Computed values

Pt2ZnSn (F-43m)
functional: rev-vdW-DF2
remark: without LO-TO splitting
highest zone-center phonon: 148 cm⁻¹

CdSnSbBi (Pmm2, orthorhombic)
functional: DFT (LDA)
remark: doubtful: it relaxed to a cell whose proportions differ from the given one's by over 8%; without LO-TO splitting
highest zone-center phonon: 119 cm⁻¹

lonsdaleite (C) (P63/mmc, hexagonal), -1% biaxial strain in the (0001) plane
functional: MACE-MPA-0 (machine-learned potential)
remark: without LO-TO splitting
highest zone-center phonon: 1247 cm⁻¹
expt.: unstrained C (diamond, Fd-3m): highest zone-centre phonon 1331 cm⁻¹ (Raman)

Tl2SiBrI5 (I4mm, tetragonal)
functional: DFT-PBEsol
remark: without LO-TO splitting
highest zone-center phonon: 325 cm⁻¹

MnCrGa2 (Fm-3m)
functional: MACE-MPA-0 (machine-learned potential)
remark: without LO-TO splitting
highest zone-center phonon: 182 cm⁻¹

intermetallic CaGa2 (P63/mmc, hexagonal)
functional: DFT-PBEsol
remark: without LO-TO splitting
highest zone-center phonon: 239 cm⁻¹

ordered CdSe0.25Te0.75 (P3m1, trigonal), +2% biaxial strain in the (0001) plane
functional: DFT-PBE
remark: without LO-TO splitting
highest zone-center phonon: 170 cm⁻¹

ordered CsSnCl1.5Br1.5 (Cm, monoclinic)
functional: MACE-MPA-0 (machine-learned potential)
remark: without LO-TO splitting
highest zone-center phonon: 218 cm⁻¹

BaCaTi2O6 (Fm-3m), on the lattice of BaSrTi2O6
functional: DFT (LDA)
remark: without LO-TO splitting
highest zone-center phonon: 806 cm⁻¹

TlO4Cl (F-43m, cubic), +1.5% biaxial strain in the (110) plane
functional: DFT-PBE
remark: without LO-TO splitting
highest zone-center phonon: 995 cm⁻¹

potassium niobium oxide KNbO3 (P4mm, tetragonal)
functional: DFT-r2SCAN
remark: without LO-TO splitting
highest zone-center phonon: 618 cm⁻¹
expt.: KNbO3 (orthorhombic perovskite, Amm2): highest zone-centre phonon 601 cm⁻¹ (ceramic, Raman)

Li4Au2PbSn (R3m)
functional: MACE-MPA-0 (machine-learned potential)
remark: without LO-TO splitting
highest zone-center phonon: 312 cm⁻¹